According to DFT (PBEsol), TiTaRu2 in P4/mmm has an average volume per atom of 15 Å3/atom. At the DFT (PBEsol) level, B2 YZn (+1.5% uniaxial deformation along [001]) shows an average volume per atom of 22 Å3/atom. As measured, unstrained YZn (Pm-3m) has a volume of 22.56 Å³/atom (diffraction). According to revPBE, blue gold (AuIn₂) has an average volume per atom of 26 Å3/atom. When AuIn2 (Fm-3m) is measured, the volume is 22.91 Å³/atom (diffraction). According to DFT (PBEsol), the Ti-Ta-Al compound TiTaAl₂ in #123 has an average volume per atom of 16 Å3/atom. According to PET-MAD-S 1.6 (machine-learned potential), AsBrSr₂ in #166 has an average volume per atom of 33 Å3/atom. According to PET-OMAD-S (machine-learned potential), rock-salt lithium chloride in #225 (pressure: 2.5 GPa) has an average volume per atom of 15 Å3/atom. Experimentally, LiCl (Fm-3m) at ambient pressure has a volume of 17.00 Å³/atom (diffraction). According to rev-vdW-DF2, C in R-3m (-2% biaxial strain in the (0001) plane) has an average volume per atom of 9 Å3/atom. When unstrained C (Fd-3m) is measured, the volume is 5.67 Å³/atom (283 K, diffraction). According to SCAN, B2AsSb in P-4m2 has an average volume per atom of 16 Å3/atom.